Simulation summary

Compound & Space group & Case & Functional & Remark & Result & measured \\
\hline
orthorhombic ScZr3Ni2 & Pmc2_1, orthorhombic & - & r2SCAN & - & E_compound − E_competing phases 10 meV/atom; N(E_F) 0.53 per eV per atom & - \\
Li2AuIn & F-43m & - & r2SCAN & - & energy width ΔE of the transparent range above the lowest plasmon resonance 0.00 eV; width of the photon-energy range with indefinite permittivity 0.00 eV; chroma 17; CIE L* 94; a* value -5; b* 16 & - \\
trigonal ThAl2C2 & P-3m1, trigonal & wavelength: 633, thickness: 10 & r2SCAN & - & b* -3; chroma 6; solar absorptivity of a planar surface 51 %; T_vis (daylight, 10 nm thick film) 37 %; width of the photon-energy range with indefinite permittivity 0.75 eV; reflectivity difference ΔR between polarisations at λ = 633 nm 13 points & - \\
LiCaAlF6 & P-31c & - & r2SCAN, of the electrons alone, at long wavelengths & - & birefringence δ 0.002; optical refractive index 1.413 & refractive index = 1.39 (trigonal, single crystal, average index) \\
tetragonal LiTaWO6 & P4_2nm, tetragonal & - & HSE06 & - & calculated band-gap energy 3.25 eV & - \\
Te2SeO7 & P-1 & - & r2SCAN+D4 & - & calculated smallest direct gap 3.43 eV & - \\
vacancy-ordered double perovskite Cs2PdBr6 & - & - & r2SCAN+rVV10 & - & frequency of the highest optical mode at q = 0 neglecting LO–TO splitting 251 1/cm; wavenumber of the most intense Raman band 187 1/cm; differential Raman cross-section per unit volume of the most intense peak above 50 cm⁻¹ 10041.0 10⁻⁹ per cm and steradian; total Raman scattering efficiency above 50 cm⁻¹ (excluding LO modes) 17655.7 10⁻⁹ per cm and steradian; Raman peak area ratio A_strongest/A_total for non-LO modes above 50 cm⁻¹ 57 % & highest zone-centre phonon = 255 cm⁻¹ (powder, far-infrared ATR peak) \\
LuF3 & Pnma & - & r2SCAN & - & net magnetization 0.00 μ_B/atom & - \\
orthorhombic InHfF7 & Amm2, orthorhombic & - & r2SCAN & - & static k value 5.6 & - \\
CaMgPd2H6 & R32 & - & PBEsol & - & volume per atom 9.4 A^3/atom & - \\
rhombohedral SmInSe2 & R-3m, rhombohedral & - & r2SCAN+rVV10 & - & volume per atom 29.1 A^3/atom & - \\
rhombohedral NaTaO3 & R-3, rhombohedral & gap: HSE06, wavelength: 589, thickness: 500 & r2SCAN with independent particles and HSE06's gap, where absorption reaches 1 per μm & by direct transitions alone, 0.05 eV above the indirect gap & optical absorption edge taken at α = 1 μm⁻¹ 6.41 eV & - \\
monoclinic Ca2Ag2BiAs & P2_1/m, monoclinic & - & HSE06 with spin-orbit coupling & - & signed inversion gap at the HSE06 level (positive if normal, negative if inverted) -0.41 eV & - \\
tetragonal Pd5CdAs & P4/mmm, tetragonal & - & r2SCAN+rVV10 & - & width of the photon-energy range with indefinite permittivity 0.00 eV; chroma 6; CIE L* 81; a* value 0.00; b* 6; smallest principal value of ħω_p 3.91 eV & - \\
LiCa3NbN4 & P-1 & gap: HSE06, wavelength: 800, thickness: 500 & r2SCAN with independent particles and HSE06's gap, at long wavelengths & - & long-wavelength refractive index (IPA) 2.31; long-wavelength birefringence in the independent-particle approximation 0.120 & - \\
tetragonal GeS2 & P4_2/nmc, tetragonal & - & r2SCAN+rVV10 & - & net magnetization 0.00 μ_B/atom & - \\
tetragonal LiMg4Au5Ge5 & I-4, tetragonal & - & PBEsol & - & ΔH_f -0.35 eV/atom & - \\
monoclinic Na2MgGeO4 & Pc, monoclinic & - & r2SCAN & - & calculated smallest direct gap 4.14 eV & - \\
rhombohedral RbHgBr3 & R-3c, rhombohedral & - & r2SCAN+rVV10 & - & volume per atom 32.9 A^3/atom & - \\
monoclinic Te3O5F2 & P2_1, monoclinic & - & HSE06 & - & calculated smallest direct gap 4.43 eV; calculated SOC-corrected band gap 4.18 eV & - \\
monoclinic ordered Hf0.5Zr0.5S3 & Pm, monoclinic & carriers: electrons & a calculation of masses (PBEsol's bands fitted to HSE06's, without spin-orbit coupling) & - & smallest principal electron effective mass (HSE06) 0.30 m_0; electron density-of-states effective mass (HSE06) 1.83 m_0; assured conduction-band density of states effective mass at the HSE06 level 1.83 m_0; n-type Fermi surface complexity factor N_v*K* from HSE06 4.2; assured electron Fermi-surface complexity factor N_v*K* at the HSE06 level 4.2; minimum vertical separation between the two lowest conduction bands near the CBM (HSE06) 0.68 eV & - \\
triclinic BeCO3·H2O & P1, triclinic & - & r2SCAN+rVV10 & - & ρ_calc 2.13 g/cm^3; E_compound − E_competing phases 19 meV/atom; cohesive energy of the solid 5.15 eV/atom & - \\
Mg2Ga2O5 & C2/m & - & r2SCAN & - & DOS effective mass of electrons m_de 0.33 m_0; electron effective mass in the lightest direction 0.30 m_0; electron effective mass in the heaviest direction 0.36 m_0; splitting between the lowest and next conduction bands at the conduction band minimum 2.21 eV; hole density-of-states effective mass 11.45 m_0; effective hole mass m_h* along the direction of smallest mass 2.94 m_0 & - \\
monoclinic Tl5O2Cl & Pm, monoclinic & - & HSE06 & - & calculated band-gap energy 1.19 eV & - \\
hexagonal LiCeB & P-62m, hexagonal & - & r2SCAN & - & net magnetization 0.00 μ_B/atom & - \\
ZnTeO4 & P2/c & - & a calculation of effective masses (r2SCAN on HSE06's structure, without spin-orbit coupling) & - & effective hole mass m_h* along the direction of smallest mass 1.78 m_0; hole effective mass in the heaviest direction 3.81 m_0; splitting between the top two valence bands at the VBM 0.53 eV; minimum same-k energy spacing from the lowest conduction band to the next near the conduction band minimum in r²SCAN 3.11 eV; minimum splitting between the top two valence bands near the VBM 0.26 eV & - \\
SrCu2Ge2 & I4/mmm & - & r2SCAN & - & solar absorptivity of a planar surface 44 %; quasi-static Q_LSPR (−ε_1/ε_2) at 633 nm 0.00; reflectance (633 nm) 34 %; T_vis (daylight, 10 nm thick film) 39 %; reflectivity difference ΔR between polarisations at λ = 633 nm 4 points & - \\
rhombohedral Ag2Se & R-3m, rhombohedral & - & r2SCAN+rVV10 & - & calculated band-gap energy 0.00 eV & Ag2Se (P212121): band gap = 0.15 eV \\
monoclinic Pd4AuBi2 & C2/m, monoclinic & - & r2SCAN+rVV10 & - & signed spin polarisation of the current (majority +, minority −) 0.0 %; rms Fermi velocity 5.49 10⁵ m/s; smallest principal plasma frequency 3.41 eV; ρλ product 14.8 10⁻¹⁶ Ω m²; resistivity–mean free path product along the most favorable axis 12.6 10⁻¹⁶ Ω m²; resistivity–mean free path product along the least favorable axis 22.4 10⁻¹⁶ Ω m² & - \\
triclinic PbCuAsO4 & P-1, triclinic & - & r2SCAN & - & volume per atom 15.3 A^3/atom & - \\
orthorhombic Na2AuSb & Cmcm, orthorhombic & - & r2SCAN & - & ρ_calc 5.89 g/cm^3; E_compound − E_competing phases -51 meV/atom; cohesive energy of the solid 2.58 eV/atom & - \\
rhombohedral Hf3N4 & R-3m, rhombohedral & - & r2SCAN+rVV10 & - & volume per atom 11.9 A^3/atom & Hf3N4 (I-43d): volume = 10.75 Å³/atom (diffraction) \\